{"formula": "CoPt3", "sg": "Pm-3m", "xc": "HSEsol", "atomic volume [A^3/atom]": 14.2, "measured": "volume 14.06 Å³/atom (diffraction)"}
{"formula": "half-Heusler hafnium nickel stannide", "sg": "F-43m", "xc": "OFR2", "atomic volume [A^3/atom]": 18.4, "measured": "volume 18.77 Å³/atom (diffraction)"}
{"formula": "D023 hafnium trialuminide", "xc": "HSEsol", "atomic volume [A^3/atom]": 16.7}
{"formula": "C15 LuRh2", "sg": "Fd-3m", "xc": "SCAN", "atomic volume [A^3/atom]": 16.7, "measured": "volume 16.58 Å³/atom (diffraction)"}
{"formula": "YAP (yttrium monoaluminate)", "xc": "vdW-DF3-opt2", "atomic volume [A^3/atom]": 10.2, "measured": "YAlO3 (P63/mmc): volume 12.34 Å³/atom (diffraction)"}
{"formula": "lithium calcium hexafluoroaluminate (LiCAF)", "xc": "RPBE", "atomic volume [A^3/atom]": 12.8, "measured": "volume 11.63 Å³/atom (diffraction)"}
{"formula": "Cu12Sb4S13", "sg": "I-43m", "xc": "vdW-DF2", "atomic volume [A^3/atom]": 21.6, "measured": "volume 19.00 Å³/atom (295 K, diffraction)"}
{"formula": "calcite (calcium carbonate)", "xc": "LAK", "atomic volume [A^3/atom]": 12.3, "measured": "volume 12.25 Å³/atom (297 K, diffraction)"}
{"formula": "spinel zinc manganese oxide", "xc": "HSEsol", "atomic volume [A^3/atom]": 10.5, "measured": "volume 10.80 Å³/atom (diffraction)"}
{"formula": "nine-layer rhombohedral barium ruthenium trioxide", "xc": "HSE06+D3", "atomic volume [A^3/atom]": 13.3, "measured": "volume 13.78 Å³/atom (diffraction)"}
{"formula": "LaAuSb2", "sg": "P4/nmm", "xc": "optB88-vdW", "atomic volume [A^3/atom]": 26.6, "measured": "volume 25.66 Å³/atom (diffraction)"}
{"formula": "mohite (dicopper tin trisulfide)", "xc": "PBE", "atomic volume [A^3/atom]": 20.6, "measured": "volume 20.06 Å³/atom (293 K, diffraction)"}
{"formula": "α-dysprosium sesquisulfide", "xc": "PBE+D3", "atomic volume [A^3/atom]": 20.8, "measured": "volume 21.40 Å³/atom (diffraction)"}
{"formula": "Tl2CeP2S7", "sg": "P21/c", "xc": "HSEsol", "atomic volume [A^3/atom]": 25.4, "measured": "volume 25.06 Å³/atom (175 K, diffraction)"}
{"formula": "CsMnBr3", "sg": "P63/mmc", "xc": "vdW-DF-cx", "atomic volume [A^3/atom]": 31.3, "measured": "volume 32.76 Å³/atom (diffraction)"}
{"formula": "elemental rubidium", "sg": "Im-3m", "xc": "HSE06+D3", "atomic volume [A^3/atom]": 85.0, "measured": "volume 88.70 Å³/atom (90 K, diffraction)"}